Calculated properties

Formula & Symmetry & Case & Functional & Result & lab value \\
\hline
paraguanajuatite (Bi2Se3) & - & uniaxially strained by +2.4% along [11-20] & optB88-vdW & volume per atom 29.7 Å³ per atom & unstrained Bi2Se3 (R-3m): volume = 28.38 Å³/atom (diffraction) \\
LaIrGa3 & I4mm, No. 107 & fixed LaNiGa3 cell & DFT (r2SCAN) & D(E) averaged from about 0.2 eV below to about 0.2 eV above E_F 0.515 states/eV per atom & - \\